Computed values

hexagonal Al3Pt2RuTh3 (P-62c) | DFT-r2SCAN | mean atomic volume: 20.9 Å^3/atom
rhombohedral BaF6Rh (R-3m) | DFT-r2SCAN | mean atomic volume: 14.5 Å^3/atom
tetragonal HoNbO6Sr2 (I4/m) | DFT-r2SCAN | mean atomic volume: 14.0 Å^3/atom
monoclinic CuGa3Yb (C2/m) | DFT-PBE | mean atomic volume: 18.5 Å^3/atom [measured: volume = 18.91 Å³/atom (296 K, diffraction)]
monoclinic Cr4Ge2O9 (C2/m) | r2SCAN+U | mean atomic volume: 11.7 Å^3/atom
tetragonal AuNaO2Rb2 (I4/mmm) | DFT-r2SCAN | mean atomic volume: 23.5 Å^3/atom
monoclinic CuKLa2S6 (C2/c) | DFT-r2SCAN | mean atomic volume: 25.0 Å^3/atom
orthorhombic Cs5MnS4 (I222) | DFT-PBE | mean atomic volume: 41.8 Å^3/atom